trigonal ordered In0.5Ga0.5P (space group P3m1, #156), +3% biaxial strain in the (0001) plane, other dimensions held / PBEsol (remark: doubtful: the gap is so narrow that the bands may be inverted) / CBM effective mass: 0.14 m_0 [experiment: In0.5Ga0.5P (alloy, F-43m): electron mass = 0.092 m_e (film, optically detected cyclotron resonance)]
tetragonal GePbC (space group I4_1md, #109) / HSE06 / E_f: 1.04 eV per atom
MgCdZn4S6 (space group Cm) / HSE06 / computed minimum vertical band gap: 3.261 eV
trigonal Nb3CrAl2B2 (space group P3m1, #156) / PBEsol / DOS near E_F (about ±0.2 eV): 0.455 states/eV per atom
monoclinic Al4B2N4AsP (space group Cm, #8) / LDA / hole effective mass (harmonic mean over directions): 0.420 m_0
cubic Cu3AsSe4 (space group P-43m, #215) / MACE-MPA-0 (machine-learned potential) / E_f: -0.15 eV per atom [experiment: Cu3AsSe4 (I-42m): formation enthalpy = -157.2 kJ/mol (298 K, EMF)]
hexagonal LaCuGe (space group P-6m2, #187), +1.5% biaxial strain in the (0001) plane, other dimensions held / vdW-DF3-opt1 / DOS near E_F (about ±0.2 eV): 0.627 states/eV per atom / Fermi-surface average of v_F: 2.723 10⁵ m/s / energy difference ΔE with respect to the unstrained lattice: 5.509 meV atom⁻¹ / average in-plane normal stress (+ tensile, − compressive): 3.197 GPa
C4Si (space group R3m), -2.4% uniaxial strain along [0001] / PET-MAD-S 1.6+D3(BJ) (machine-learned potential) / average volume per atom: 7.3 Å³ per atom
tetragonal WCu2Al (space group P4/mmm, #123) / r²SCAN / wavenumber of the lowest-lying optical phonon at the Brillouin zone centre (negative if imaginary): 130.9 1/cm
trigonal ordered Mg0.5Zn0.5MoN2 (space group P-3m1, #164), -3.6% uniaxial strain along [0001] / r²SCAN / average lateral strain: 0.518 %
orthorhombic CoPtCuAl3 (space group Pmm2, #25) / PBEsol+SOC / DOS near E_F (about ±0.2 eV): 0.872 states/eV per atom / largest atomic spin magnetic moment: 1.356 μB / magnitude of the largest atomic orbital magnetic moment: 0.197 μB
Pb3CdSe4 (space group I4/mmm), at 6 GPa / r²SCAN / unit cell dimension a: 5.913 Å / lattice constant c: 11.68 Å / ρ: 8.541 g/cc / average nearest-neighbour interatomic distance: 2.857 Å / shortest Pb nearest-neighbour distance: 2.919 Å / first-shell Pb bond distance (max.): 3.097 Å
Li2Au2SeS (space group C2/m), +1% biaxial strain in the (010) plane, other dimensions held / r²SCAN / energy difference ΔE with respect to the unstrained lattice: 0.804 meV atom⁻¹ / average in-plane normal stress (+ tensile, − compressive): 0.626 GPa
hcp elemental ruthenium (space group P6_3/mmc, #194), -1.6% biaxial strain in the (0001) plane / PBEsol (remark: without LO-TO splitting) / ω_max(Γ): 259 1/cm
orthorhombic Mn3Co5 (space group Pmm2, #25), +4.5% biaxial strain in the (001) plane, other dimensions held / r²SCAN / DOS near E_F (about ±0.2 eV): 0.826 states/eV per atom / spin polarisation near the Fermi level: -44.79 % / largest atomic spin magnetic moment: 3.370 μB
hexagonal Mg2LaSmCu4 (space group P-6m2, #187), -0.5% uniaxial strain along [0001] / PBEsol / average lateral strain: 0.189 %
rhombohedral Ni5CuGe2 (space group R-3m, #166) / r²SCAN / average volume per atom: 11.2 Å³ per atom
monoclinic Co6PtNi (space group C2/m, #12), +2.4% uniaxial strain along [100], other dimensions held / EAM (force field) / energy difference ΔE with respect to the unstrained lattice: 5.095 meV atom⁻¹ / uniaxial stress (+ tensile, − compressive): 5.796 GPa
cubic perovskite caesium lead fluoride / GLLB-SC / computed minimum vertical band gap: 5.231 eV
trigonal PtCu2 (space group P-3m1, #164) / PBEsol / average volume per atom: 12.9 Å³ per atom
rhombohedral Co5Cu3 (space group R-3m, #166), +2.25% biaxial strain in the (0001) plane / EAM (force field) / average volume per atom: 11.7 Å³ per atom
Rh5Al3 (space group Cmmm) / HSE06 (remark: doubtful: it includes the strain energy of another functional's geometry) / E_f: -0.97 eV per atom
hexagonal HfTaSi (space group P-62m, #189) / r²SCAN+rVV10 (remark: doubtful: it includes the strain energy of another functional's geometry) / E_f: -0.66 eV per atom
monoclinic C10H4Br4N2 (space group Cc, #9), at 6 GPa / PET-MAD-S 1.6+D3(BJ) (machine-learned potential) (remark: without LO-TO splitting) / ω_max(Γ): 3292 1/cm